DFT results

| Crystal | Space group | System | Functional | Remark | Result | measured |
|---|---|---|---|---|---|---|
| W3Re | R-3m, #166 | with the lattice vectors of W3Mn | DFT-LDA | - | DOS within ~0.2 eV of E_F 0.679 states/eV per atom; mean Fermi speed 7.172 10⁵ m/s | - |
| Ta5N6 | P63/mcm, #193 | uniaxial strain ε = +0.8% along [11-20] | PET-OMat-S (machine-learned potential) | - | volume per atom 11.2 Å^3/atom | unstrained Ta5N6 (P63/mcm): volume 10.92 Å³/atom (diffraction) |
| InLiO | P4222, #93 | 6 GPa | DFT (PBE) | - | DOS within ~0.4 eV of E_F 0.311 states/eV per atom | - |
| NbOTe | Cmmm, #65 | with the lattice vectors of NbOSe | DFT (PBE) | - | avg. NN distance r_NN 2.236 Å; ⟨d⟩ from the Te site to its 3 NNs 2.589 Å | - |
| AlSe | C2/m, #12 | - | rev-vdW-DF2 | - | calculated min. direct gap 2.134 eV | - |
| Ge3N4 | I-43d, #220 | uniaxial strain ε = +2.4% along [110] | DFT (PBEsol) | - | D_calc 5.689 g/cm³; avg. NN distance r_NN 1.852 Å; minimum distance from N to its nearest neighbors 1.850 Å; maximum first-shell N–neighbour separation r_max 1.865 Å; strain averaged over the two transverse directions -0.618 % | unstrained Ge3N4 (hexagonal): density 5.25 g/cm³ (powder, 298 K) |
| RuBiO3 | R-3 | - | PBE+D3(BJ) | - | lowest q = 0 optical phonon frequency ν_opt (minus sign if imaginary) -100.6 cm-1 | - |
| La2F3Br3 | P-6 | - | DFT (PBEsol) | - | lowest q = 0 optical phonon frequency ν_opt (minus sign if imaginary) 54.03 cm-1 | - |
| Fe4Ni | C2/m, #12 | - | DFT (PBE) | - | lattice parameter a 8.436 Å; b-axis lattice constant 2.472 Å; cell parameter along the c axis 6.259 Å; D_calc 8.078 g/cm³; avg. NN distance r_NN 2.468 Å; conventional-cell β 117.3 degrees | - |
| CuAgAl | Pmmm, #47 | - | PET-OMat-S (machine-learned potential) | without LO-TO splitting | highest-frequency Γ mode without LO–TO splitting 311 cm-1 | - |
| Mg3CTe | Pm-3m, #221 | -1.6% biaxial strain parallel to (001) | PBEsol+D3(BJ) | - | volume per atom 17.0 Å^3/atom | - |
| Hg7SeSTe5 | Cm | -0.75% biaxial strain in the (001) plane | DFT-LDA | - | lattice parameter a 19.19 Å; b-axis lattice constant 4.442 Å; cell parameter along the c axis 10.98 Å; D_calc 8.202 g/cm³; avg. NN distance r_NN 2.677 Å; minimum distance from Te to its nearest neighbors 2.754 Å | - |